DFT results

HSE06+D3 run on triclinic C5H6N2O5 (P-1, no. 2), pressurized to 6 GPa finished: calculated band gap = 3.4 eV
ωB97X run on tetragonal SnAl4GeTe2 (I-4, no. 82), [110] axis strained uniaxially by +2.4% finished: calculated band gap = 5.3 eV
PBE0 run on CdFeC2O6 (R-3), no spin finished: calculated band gap = 4.5 eV
DFT-LDA run on cubic neon (Fm-3m, no. 225), pressurized to 4 GPa finished: calculated band gap = 12.6 eV; vs measured: Ne (solid, Fm-3m) at ambient pressure: band gap 21.69 eV (0 K)
HSE06 hybrid DFT run on tetragonal Pd6TiSc (P4/mmm, no. 123), +2% (001) biaxial strain finished: calculated band gap = 0.0 eV
GGA-PBEsol run on tetragonal PdNiCo10Mn8 (I4/mmm, no. 139), -1.2% (001) biaxial strain finished: calculated band gap = 0.0 eV
r2SCAN meta-GGA run on tetragonal Pd4Co (I4/m, no. 87), (110)-layered antiferromagnetic order finished: calculated band gap = 0.0 eV
HSE06+D3(BJ) run on trigonal Pt2Hf2S3Se5 (P3m1, no. 156), pressurized to 4 GPa finished: calculated band gap = 0.2 eV
HSE06 hybrid DFT run on tetragonal GaRh5As (P4/mmm, no. 123) finished: calculated band gap = 0.0 eV
HSE06 hybrid DFT run on SrB2PtO6 (R-3), -1.2% biaxial strain in the (0001) plane finished: calculated band gap = 4.2 eV
GGA-PBEsol run on hexagonal diamond elemental silicon, [11-20]–[0001] shear strain: +0.75% finished: calculated band gap = 0.3 eV; vs measured: unstrained Si (4-layer polytype, P63/mmc): band gap 1.2 eV (optical transmission)
HSE12s run on anti-ThCr2Si2-type BiGd2O2, -1% (001) biaxial strain finished: calculated band gap = 0.0 eV
HSE06 hybrid DFT run on tetragonal Pt5LuAs (P4/mmm, no. 123) finished: calculated band gap = 0.0 eV
HSE06 hybrid DFT run on monoclinic Lu6O3N2 (C2/m, no. 12), -1.5% (100) biaxial strain finished: calculated band gap = 0.0 eV
vdW-DF2 run on cubic chromium monosilicide (P213, no. 198), -1.5% (110) biaxial strain finished: calculated band gap = 0.0 eV; vs measured: unstrained CrSi (P213): band gap 0 eV (metallic, no gap)
PBEsol+DMFT run on Mn23C6 (Fm-3m), at 6 GPa finished: calculated band gap = 0.0 eV
HSE06 hybrid DFT run on triclinic ordered Hf0.125Ti0.875O2 (P1, no. 1), [001] axis strained uniaxially by +2% finished: calculated band gap = 4.0 eV
HSE06 hybrid DFT run on tetragonal Bi2CuLu (P4/nmm, no. 129) finished: calculated band gap = 0.0 eV
GGA-PBEsol run on LiAlO2 (I-42d) finished: calculated band gap = 5.0 eV
DFT-LDA run on KNiRhCl6 (P-31m) finished: calculated band gap = 0.0 eV
OFR2 run on monoclinic HgCdZn3SeTe4 (Pm, no. 6), +3% uniaxial deformation along [010], cell otherwise fixed (remark: doubtful: the gap is so narrow that the bands may be crossed or inverted) finished: calculated band gap = 0.1 eV
evGW@r2SCAN run on rhombohedral In2ScKBr6 (R3, no. 146) finished: calculated band gap = 5.6 eV
HSE06 hybrid DFT run on rhombohedral B2PAs (R3m, no. 160), +1.2% (10-10) biaxial strain finished: calculated band gap = 1.6 eV
r2SCAN+D3(BJ) run on In3GaTe2Se2 (R3m), -2.4% biaxial strain in the (0001) plane finished: calculated band gap = 0.5 eV